{"formula": "AlIn2ScO6", "sg": "R3", "xc": "DFT (LDA)", "remark": "doubtful: it includes the strain energy of another functional's geometry", "formation energy [eV atom⁻¹]": -2.66}
{"formula": "h-MgO", "case": "+2.25% uniaxial strain along [0001], other dimensions held", "xc": "MACE-MPA-0 (machine-learned potential)", "total energy per atom referenced to zero strain [meV atom⁻¹]": 3.960, "uniaxial stress (+ tensile, − compressive) [GPa]": 4.811}
{"formula": "ScSrGeH", "sg": "P3m1", "case": "on the lattice of SrAlGeH", "xc": "DFT-HSE06", "calculated min. direct gap [eV]": 1.884}
{"formula": "Ga4TeSe3", "sg": "P3m1", "xc": "r2SCAN+rVV10", "remark": "without LO-TO splitting", "highest Γ-point phonon frequency [cm⁻¹]": 306}
{"formula": "HgZn3SeTe3", "sg": "P3m1", "case": "at 3 GPa", "xc": "DFT-r2SCAN", "average volume per atom [A^3/atom]": 27.2}
{"formula": "ordered Ta0.75Nb0.25NO", "sg": "Cm", "xc": "DFT (LDA)", "remark": "doubtful", "me* [m_0]": 1.23}
{"formula": "SrCaW2O6", "sg": "P4/mmm", "xc": "PET-OMAD-S (machine-learned potential)", "average volume per atom [A^3/atom]": 12.4}
{"formula": "CrHfCN", "sg": "R3m", "xc": "SevenNet-l3i5 (machine-learned potential)", "remark": "not the ground state", "formation energy [eV atom⁻¹]": -0.71}
{"formula": "Ti2Al3", "sg": "R-3m", "xc": "EAM (force field)", "elastic tensor component C44 [GPa]": 16.98, "Poisson's ratio (Voigt–Reuss–Hill average)": 0.362, "longitudinal wave velocity of the polycrystalline aggregate [km s⁻¹]": 5.347, "transverse elastic wave velocity in the polycrystal [km s⁻¹]": 2.486, "Debye temperature derived from elastic moduli [K]": 322.1}
{"formula": "CsCl-type GaRu", "xc": "DFT-r2SCAN", "average volume per atom [A^3/atom]": 13.5, "experimental value": "volume 13.64 Å³/atom (diffraction)"}
{"formula": "smithsonite (ZnCO3)", "sg": "R-3c", "case": "+1% uniaxial strain along [1-100]", "xc": "DFT-PBEsol", "calculated bandgap energy [eV]": 3.64}
{"formula": "Mn6PtNi5", "sg": "P2/m", "case": "-1.2% biaxial strain in the (010) plane", "xc": "DFT-PBE", "net spin moment [μB per atom]": 2.20}